DFT results

compound  symmetry  case  method  result  observed
AlSbI₅  C2/m, monoclinic  -  r2SCAN+D4  total magnetic moment per atom 0.00 Bohr magnetons per atom  -
Sc₃Mg  Pm3̄m, cubic  -  DFT (r2SCAN)  total magnetic moment per atom 0.57 Bohr magnetons per atom  -
Ba₄P₂O  I4mm, tetragonal  -  hybrid DFT (HSE06)  theoretical energy band gap 1.27 eV  -
Ac2GeI2  R-3m  -  r2SCAN+rVV10, averaged at 300 K  ⟨m_h*⟩ 0.93 m0  -
CaPdPt₂O₆  Cmmm, orthorhombic  temperature: 300  Boltzmann equation in PET-MAD, on a structure that the potential relaxed and DFT didn't  wave-like tunneling fraction of κ_L at 300 K from the Boltzmann transport equation with a machine learning potential 0.0 %; MLIP-BTE ratio of four-phonon to total scattering for heat-conducting modes at T = 300 K 5 %; phonon mean free path at which the normalized cumulative κ_L reaches 0.5 (BTE with an MLFF, T = 300 K) 151.7 nm  -
BaSrPt  F4̄3m, cubic  -  DFT (r2SCAN)  E_f -0.68 eV per atom  -
Li2PoF6  P-31m  -  DFT (r2SCAN)  atomic volume 11.8 Å³/atom  -
Ga₄GeSiS₄  R3m, rhombohedral  -  r2SCAN+rVV10  average electron effective mass 0.40 m0  -
RbInS₂  I4̄2d, tetragonal  -  hybrid DFT (HSE06)  theoretical minimum vertical gap between the valence and conduction bands 2.87 eV  -
BiSeI  Cmc21  -  r2SCAN+rVV10  E_f -0.46 eV per atom  BiSeI (Pnma): formation enthalpy -27.2 kcal/mol (vapour pressure measurement)
RbNa2BN2  I4/mmm  -  hybrid DFT (HSE06)  theoretical energy band gap 3.19 eV  -
Tl4SrV2O8  R-3m  -  r2SCAN+rVV10  total magnetic moment per atom 0.00 Bohr magnetons per atom  -
NaLuGe  F4̄3m, cubic  temperature: 300, grain: 50  Boltzmann equation in PET-OMat, on a structure that the potential relaxed and DFT didn't  direction-averaged lattice thermal conductivity at 300 K from the phonon BTE with a machine-learning interatomic potential 7.11 W/m-K; lattice thermal conductivity along the most conductive direction at 300 K from the Boltzmann transport equation with a machine-learned potential 7.11 W/m-K; lowest principal lattice thermal conductivity (LTC) at 300 K from a phonon BTE calculation with a machine learning potential (MLP) 7.11 W/m-K; ratio of maximum to minimum directional lattice thermal conductivity at 300 K from the Boltzmann transport equation with a machine learning interatomic potential 1.00; direction-averaged LTC in the isotopically pure limit at 300 K (MLP-based phonon BTE) 7.14 W/m-K; phonon ⟨Γ/ω⟩ at 300 K (MLIP, BTE) 2.5 %  -
NH₃OF₄  R3m, rhombohedral  -  r2SCAN+rVV10  total magnetic moment per atom 0.00 Bohr magnetons per atom  -
Hf₃AlB₄  P6̄m2, hexagonal  -  DFT (r2SCAN)  r2SCAN square-wire resistivity ρ (w = 8 nm, T = 300 K) 32.2 μΩ·cm  -
CdZn₃O₄  Pmn2₁, orthorhombic  -  hybrid DFT (HSE06)  theoretical minimum vertical gap between the valence and conduction bands 2.00 eV  CdZn3O4 (alloy, P63mc): band gap 2.46 eV (film, near-band-edge luminescence)
La₃RuIr₂Sn₃  P6̄2m, hexagonal  element: Ir  r2SCAN, with a core hole  average Ir 4f7/2 binding energy (core-hole method) 59.32 eV; maximum Ir 4f7/2 BE difference between sites 0.00 eV  -
BaMg2GeSi  I4mm  -  DFT (r2SCAN)  r2SCAN square-wire resistivity ρ (w = 8 nm, T = 300 K) 131.7 μΩ·cm  -
K₄CaZnTe₄  I222, orthorhombic  -  r2SCAN with independent particles and HSE06's gap, at 589 nm  birefringence Δn at 589 nm for a photon energy below the direct gap 0.081; index of refraction at λ = 589 nm (if hν is below the direct bandgap) 2.25  -
In₂O₂(CO₃)  Cm, monoclinic  -  hybrid DFT (HSE06)  atomic volume 12.4 Å³/atom  -
ZnIn₂Se₂S₂  C2, monoclinic  -  vdW-DF-cx  ρ 4.90 g/cm³  -
Se  P-3m1  -  r2SCAN+D4  E_f 0.21 eV per atom  Se (amorphous, vitreous): formation enthalpy 5 kJ/mol (298 K, relative to gray Se)
La₂AlSiH₃  Pm, monoclinic  -  DFT (PBEsol)  atomic volume 15.4 Å³/atom  -
Th₂MoC₂  I4/mmm, tetragonal  -  DFT (r2SCAN)  total magnetic moment per atom 0.00 Bohr magnetons per atom  -